Task: estimate the PET-OMAD-S (machine-learned potential) result for KAlSeTe in I2₁2₁2₁.
Answer: atomic volume 31.9 Å³ per atom

Task: estimate the r2SCAN+D3(BJ) result for Cs2IrFCl5 in I4mm.
Answer: atomic volume 28.4 Å³ per atom

Task: estimate the DFT (PBEsol) result for RbMgIrCl6 in P312.
Answer: atomic volume 27.8 Å³ per atom

Task: estimate the HSE06+D3 result for GaSBr in Pmn21.
Answer: atomic volume 26.6 Å³ per atom

Task: estimate the HSE12 result for Nb₃Mo₃PbSi in R3.
Answer: atomic volume 16.5 Å³ per atom

Q: What does SevenNet-l3i5+D3(BJ) (machine-learned potential) give for vacancy-ordered double perovskite Rb2ZrCl6 in Fm-3m?
A: The atomic volume is 29.2 Å³ per atom.
Experimentally, it has a volume of 29.29 Å³/atom (diffraction).

Task: estimate the PET-OMAD-S (machine-learned potential) result for InGaNAs in Pmc2₁.
Answer: atomic volume 18.6 Å³ per atom

Task: estimate the r2SCAN meta-GGA result for La₂AlGa in Cmcm.
Answer: atomic volume 25.8 Å³ per atom